Simulation summary

| formula | symmetry | case | functional | remark | result | experimental value |
|---|---|---|---|---|---|---|
| tetragonal AmOCl | #129 | neutral Li at an interstitial site (Li_{i}), simulation box of 24 atoms | HSE12 | - | net spin moment of the cell 49 μB; largest spin moment on one atom 5.460 μB | - |
| Mo6Ni7 | R-3m | - | HSE06 | - | calculated band gap 0.00 eV | - |
| CuC4N6 | P42/mnm | - | r²SCAN+rVV10 | - | volume 14.9 Å³ per atom | - |
| IrZnGa4 | I4/mcm | - | r2SCAN | - | lattice constant a 6.321 Å; lattice constant c 9.864 Å | - |
| MgCdIn4O8 | R3m | neutral Mg-on-In antisite (6-fold site), 28-atom cell, from the pure elements | PBEsol | - | defect formation energy -0.57 eV | - |
| CoAu2Cu3Sn6 | P3m1 | neutral Cu vacancy (next to 1 Au, 1 Cu and 6 Sn), 36-atom cell | r²SCAN+SOC | - | density of states within about 0.4 eV of the Fermi level 0.429 states/eV per atom | - |
| orthorhombic BiPdCa | #62 | (100) surface, 7.4 Å thick film | r²SCAN+SOC | - | density of states within about 0.2 eV of the Fermi level 0.648 states/eV per atom | - |
| rhombohedral WSTe | #160 | - | HSE06+D3 | - | volume 21.4 Å³ per atom | - |
| orthorhombic AlNi2Si3 | #20 | - | PBEsol | - | energy of formation -0.51 eV per atom | - |
| orthorhombic Al4SnO7 | #31 | Sn-site Au (Au_{Sn}), substituted fraction x = 1/4 | PBEsol | - | substitution energy 4.58 eV | - |
| BaVS3 | Cmc21 | (110) surface, 5.7 Å film | HSE06 | doubtful | calculated band gap 0.70 eV | - |
| monoclinic In2Ba2O5 | #12 | - | HSE06 | - | calculated band gap 3.18 eV | In2Ba2O5 (Ima2): optical gap = 2.94 eV (at an unstated temperature, by diffuse reflectance spectroscopy, on a polycrystal) |
| La3GeN | P4/mbm | (100) surface, 3.5 Å film | PET-OMat-S (machine-learned potential) | - | surface energy 0.68 J/m² | - |
| tetragonal Sc5SiS4 | #87 | - | LDA | - | density of states within about 0.4 eV of the Fermi level 0.393 states/eV per atom | - |
| monoclinic HPbSeBr | #12 | neutral H interstitial (H_{i}), simulation box of 24 atoms | LDA | doubtful: a missing or small moment may come from starting with too little spin, or none | net spin moment of the cell 0.000 μB; largest spin moment on one atom 0.000 μB | - |
| Zr2Mo3Ge4 | P21/c | - | PBEsol | - | density of states within about 0.4 eV of the Fermi level 0.648 states/eV per atom; shear modulus (Hill average) 86.71 GPa; Young's modulus (Hill average) 225.0 GPa; Poisson's ratio (Hill average) 0.297; longitudinal speed of sound in a polycrystal 5.905 km/s; transverse speed of sound in a polycrystal 3.172 km/s | - |
| trigonal CoRu2 | #164 | (0001) surface, 12.6 Å thick film | PBEsol | - | net moment 0.30 μB per atom | - |
| Y2GeCl2 | - | nanosheet | HSE06 | - | electron affinity 3.93 eV | - |
| tetragonal HgK2GeSe4 | #121 | (100) surface, 11.9 Å thick film | PBEsol | - | calculated smallest direct gap 1.647 eV | - |
| tetragonal Cu5Ni4 | #139 | Ni-site Mn (Mn_{Ni}), substituted fraction x = 1/12 | r2SCAN | - | lattice constant a 7.507 Å; lattice constant c 3.545 Å; mean distance from the doped site to its 12 nearest neighbours 2.513 Å; change in volume per atom 1.018 % | - |
| tetragonal GaIrZr4 | #97 | (100) surface, 6.6 Å thick film | optB88-vdW | - | density of states within about 0.2 eV of the Fermi level 0.996 states/eV per atom | - |
| orthorhombic TaTi3 | #44 | (100) surface, 7.0 Å thick film | r2SCAN | - | mean distance to the nearest neighbour 2.729 Å; distance between the film's outermost nuclei 5.513 Å; shortest distance between two atoms 2.566 Å | - |
| Ge7Si2C3 | Cm | neutral Ge vacancy (site 1 of 7), 36-atom cell | HSE06 | - | density of states within about 0.4 eV of the Fermi level 0.046 states/eV per atom | - |
| Mn2Co3Ge | P-3m1 | (10-10) surface, 6.9 Å film | HSE06 | - | calculated band gap 0.00 eV | - |
| monoclinic AlIn3Cu4O8 | #12 | neutral Cu vacancy (V_{Cu}) (2-fold site), 32-atom cell, μ_i = μ_i(pure element) | PBEsol | - | defect formation energy 1.13 eV | - |
| T′-phase CuLa2O4 | - | O-site Ge (Ge_{O}) (6-fold site), substituted fraction x = 1/20 | PBEsol | - | density of states within about 0.4 eV of the Fermi level 0.149 states/eV per atom | - |
| V4SiSb2 | I4/mcm | (101) surface, 8.4 Å film | HSE06 | - | calculated band gap 0.00 eV | - |
| TlCdInBr6 | P312 | (11-20) surface, 10.5 Å film | HSE06 | - | surface energy 0.09 J/m² | - |
| orthorhombic Co4IrFe | #47 | - | PBEsol | not the ground state | lowest optical phonon at the zone centre (negative if imaginary) 93.73 cm⁻¹ | - |
| monoclinic SnTi2Hf2S10 | #12 | nanosheet, N = 2 layers | rev-vdW-DF2 | - | ionization potential 6.58 eV | - |
| Ti2Cr2C3 | C2/m | - | LDA | - | density of states within about 0.2 eV of the Fermi level 0.666 states/eV per atom | - |
| Rh | - | substitutional Zr dopant (Zr_{Rh}), substituted fraction x = 1/27 | SOGGA11 | - | density of states within about 0.4 eV of the Fermi level 1.363 states/eV per atom | - |